compound; space group; system; method; remark; result; lab value
xilingolite (Bi2Pb3S6); -; Sn dopant on a Bi site (site 2 of 2), 25% Sn doping; HSE06 hybrid DFT; -; "calculated width of the largest electronic gap close to E_F 0.348 eV; calculated E_gap (HOMO-LUMO) 0.000 eV"; -
ordered Ga0.2Al0.8P0.8Sb0.2; #8; -; HSE06 hybrid DFT; -; "calculated width of the largest electronic gap close to E_F 0.625 eV; calculated E_gap (HOMO-LUMO) 0.625 eV"; -
La2Ti2SiO9; C2/m; In substituting for Ti (site 1 of 2), 1 in 4; HSE06 hybrid DFT; doubtful; "calculated width of the largest electronic gap close to E_F 3.646 eV; total spin magnetic moment of the cell 1 Bohr magnetons"; -
m-O2Zr; -; In dopant on a Zr site, 1 of 16 replaced; HSE06 hybrid DFT; -; "calculated width of the largest electronic gap close to E_F 3.393 eV; calculated E_gap (HOMO-LUMO) 1.926 eV; total spin magnetic moment of the cell 1 Bohr magnetons; largest on-site spin moment 0.621 Bohr magnetons"; undoped O2Zr (P21/c): band gap 5.5 eV
rutile O2Sn; #136; Ta dopant on a Sn site, 1 of 8 replaced; r2SCAN meta-GGA; -; "calculated width of the largest electronic gap close to E_F 2.045 eV; calculated E_gap (HOMO-LUMO) 0.000 eV"; undoped O2Sn (rutile, P42/mnm): band gap 3.7 eV (0 K)
CoSb2-type IrN2; -; Ru dopant on an Ir site, 1 of 12 replaced; SG4; -; "calculated width of the largest electronic gap close to E_F 0.256 eV; calculated E_gap (HOMO-LUMO) 0.000 eV"; -
GeO4Ti; #47; F dopant on an O site (next to 1 Ge and 2 Ti), 1 of 24 replaced; DFT (PBEsol); doubtful: the moment doesn't fit the electron count, so bands are partly filled on this k-mesh; "calculated width of the largest electronic gap close to E_F 1.434 eV; calculated E_gap (HOMO-LUMO) 0.000 eV"; -
Cd3S7Zn4; #8; neutral native S interstitial, 28-site supercell; HSE12s; -; "calculated width of the largest electronic gap close to E_F 2.624 eV; calculated E_gap (HOMO-LUMO) 2.624 eV"; -